Calculations on Sc₂ZrN₂ in No. 166 with r2SCAN meta-GGA yield a lattice constant a of 3.236 Å and a lattice constant c of 23.93 Å. Calculations on the (10-10) surface of HfNiAuAl in P-3m1 (11.0 Å film) with r2SCAN meta-GGA yield a mean distance to the nearest neighbour of 2.521 Å, a distance between the film's outermost nuclei of 9.744 Å and a shortest distance between two atoms of 2.431 Å. With HSE12s, we obtain for Hg incorporated on the In sublattice (Hg_In) in SrScPt₂In in No. 119 (1 in every 5 substituted) a density of states within about 0.4 eV of the Fermi level of 0.500 states/eV per atom. Calculations on FeN₄(110) surface in No. 2 (3.6 Å thick layer) with MVS yield a work function of 4.85 eV. Calculations on Ag₄Cu₃(110) surface in No. 12 (10.9 Å thick layer) with DFT (PBEsol) yield a surface energy of 1.38 J/m2. With rVV10, we obtain for a neutral Te vacancy (site 5 of 5) in WMo3Se3Te5 in P1 (24-atom cell, from the pure elements) (remark: doubtful: it relaxed to a cell whose proportions differ from the given one's by over 8%) a defect formation energy of 2.47 eV. Calculations on a sheet of Zr3TaSe8 with optPBE-vdW yield a density of states within about 0.4 eV of the Fermi level of 0.360 states/eV per atom. Calculations on ScAgF₄ in No. 14 with DFT-LDA (remark: doubtful: it includes the strain energy of another functional's geometry) yield an energy of formation of -3.16 eV/atom. With r2SCAN meta-GGA, we obtain for Sr₂Zn₇Al in No. 21 a density of states within about 0.4 eV of the Fermi level of 0.442 states/eV per atom. With DFT (PBEsol), we obtain for a neutral Nb-on-Mo antisite defect (Nb_Mo) in Nb₆MoSn in No. 200 (32-atom supercell, referenced to the pure elements) a defect formation energy of 0.07 eV. With DFT (PBEsol), we obtain for the (110) surface of Y4CoPd in C2/c (12.7 Å film) a density of states within about 0.2 eV of the Fermi level of 1.232 states/eV per atom. With mBEEF, we obtain for Cu₂ZnGeS₂Se₂ in No. 42 a theoretical widest gap near the Fermi level of 0.470 eV and a theoretical gap between filled and empty levels of 0.470 eV. Measurements on Cu2ZnGeS2Se2 (alloy, I-4) find a band gap of 1.69 eV (film, external quantum efficiency edge). With rev-vdW-DF2, we obtain for LaNiCuSi₂(100) surface in No. 119 (8.2 Å thick layer) a density of states within about 0.2 eV of the Fermi level of 0.733 states/eV per atom. Calculations on Te substituting for Se in MgAl2Se4 in I-42m (1 in 20) with PET-OMat-S (machine-learned potential) yield a substitution energy of 0.81 eV. Calculations on a neutral Al vacancy (V_Al) (site 1 of 2) in Al₄ZrTiO₁₀ in No. 38 (simulation box of 48 atoms) with rVV10 yield a net spin moment of the cell of 3.001 μB and a largest spin moment on one atom of 0.606 μB. Calculations on a thin (100)-oriented layer of Nb₃W₄Mo₄ (thickness ≈ 14 Å, indices referred to the ordered cell, Al substituted for the outermost W) with HSE06 hybrid DFT yield a work function of 4.60 eV. With r2SCAN meta-GGA, we obtain for Cd₂Zn₃S₄Se in No. 119 (remark: doubtful: it includes the strain energy of another functional's geometry) an energy of formation of -0.86 eV/atom. With SG4, we obtain for Hf substituting for Zr in ZrTe in P-6m2 (1 in 18) (remark: doubtful: it includes the strain energy of another functional's geometry) a substitution energy of 0.46 eV. Calculations on Mn3Fe in P63/mmc with MEAM (force field) yield a volume of 12.2 Å³/atom. Calculations on Hf₅MoFe₄ in No. 123 with PBEsol+DMFT yield a theoretical band gap of 0.00 eV. Calculations on WAs in Cmcm with TPSS yield a density of states within about 0.4 eV of the Fermi level of 0.559 states/eV per atom. With r²SCAN+D3(BJ), we obtain for MgAg2SiS4 in I-42m a mean electron mass of 0.26 m_e. Calculations on MgCdZn₄O₆ in No. 12 with r2SCAN meta-GGA yield a theoretical band gap of 1.50 eV. With r2SCAN meta-GGA, we obtain for Hf incorporated on the Sc sublattice (Hf_Sc) (14-fold site) in Sc₂Pd in No. 227 (1 in every 16 substituted) a lattice constant a of 12.44 Å and a change in volume per atom of -0.170 %. With DFT-LDA, we obtain for CsRbO₂Cl in No. 8 (remark: doubtful: it includes the strain energy of another functional's geometry) an energy of formation of -1.40 eV/atom. Calculations on a (001) film of LaPtGa2 (about 9 Å thick (on the ordered crystal's own axes), with In for the outermost Ga) with optB88-vdW yield a density of states within about 0.2 eV of the Fermi level of 0.778 states/eV per atom. Calculations on a neutral In vacancy (V_In) in In₂Ga₃AlAs₆ in No. 3 (24-atom supercell, referenced to the pure elements) with mBEEF (remark: doubtful: it includes the strain energy of another functional's geometry) yield a defect formation energy of 3.67 eV. With HSE12, we obtain for a thin (110)-oriented layer of CsH₂N (thickness ≈ 10 Å, indices referred to the ordered cell) an ionization energy of 3.79 eV. With GAM, we obtain for Cs incorporated on the Ba sublattice (Cs_Ba) in BaAgBi in No. 194 (1 in every 8 substituted) a substitution energy of 1.16 eV. Calculations on Mg₆LaIn₂ in No. 123 with DFT (PBEsol) yield a density of states within about 0.4 eV of the Fermi level of 0.416 states/eV per atom. With r²SCAN+rVV10, we obtain for Rh₄CoNi₅(100) surface in No. 12 (12.8 Å thick layer) a density of states within about 0.2 eV of the Fermi level of 0.898 states/eV per atom, a spin polarisation near the Fermi level of -60.39 % and a largest spin moment on one atom of 2.218 μB. Calculations on Ga₂Al₂B₂As₅P in No. 5 with PET-OMAD-S (machine-learned potential) yield an energy of formation of -0.12 eV/atom.